First-principles data

When L10 IrMn (P4/mmm, tetragonal) (+2.25% [001] uniaxial strain) is calculated with PBEsol, the net magnetization is 0.00 Bohr magnetons per atom.
We ran r2SCAN on CaPb₄Se₂S₃ (C2/m, monoclinic) and found that its V/N is 27.2 Å^3/atom.
We ran HSE06+D3(BJ) on SnPt₂Se₆ (P-3m1, trigonal) (under biaxial strain of +1.5% in the (0001) plane) and found that its mean density of states in a window of roughly ±0.2 eV centred on EF is 0.090 states/eV per atom, its elastic strain energy is 5.309 meV/atom and its direction-averaged in-plane stress σip (positive for tension) is 2.629 GPa.
When CeAg₂In Heusler compound is calculated with PBEsol, the V/N is 21.4 Å^3/atom. As measured, CeAg2In (Fm-3m) has a volume of 22.45 Å³/atom (diffraction).
We ran SevenNet-l3i5 (machine-learned potential) on AgNi₇ (P4/mmm, tetragonal) (in the AgCu₇ lattice) and found that its lowest optical phonon frequency at Γ (imaginary shown as negative) is 57.62 1/cm.
When PtPd₂Cd (P4/mmm, tetragonal) (in the PtPd₂In lattice) is calculated with HSE06, the mean density of states in a window of roughly ±0.2 eV centred on EF is 0.542 states/eV per atom and the ⟨vF⟩ is 6.137 10⁵ m/s.
We ran BEEF-vdW on Hf₂Mo (P-3m1, trigonal) and found that its lowest optical phonon frequency at Γ (imaginary shown as negative) is 25.70 1/cm.
When KLi₂Sb (R-3m, rhombohedral) is calculated with PET-OMAD-S+D3(BJ) (machine-learned potential), the V/N is 24.4 Å^3/atom.
When LaPd₅P (P4/mmm, tetragonal) is calculated with optB88-vdW, the mean density of states in a window of roughly ±0.2 eV centred on EF is 0.455 states/eV per atom.
When MgPdCuGa (F-43m, cubic) is calculated with PBEsol, the elastic stiffness c44 is 67.71 GPa and the Voigt-Reuss-Hill Poisson ratio ν_VRH is 0.369.
We ran PET-OMat-S+D3(BJ) (machine-learned potential) on CdMg₂S₂Se (R3m, rhombohedral) and found that its lowest optical phonon frequency at Γ (imaginary shown as negative) is 42.50 1/cm.
When MgSc₂SeSTe₂ (P1, triclinic) is calculated with LDA, the electron effective mass m* is 1.34 m₀.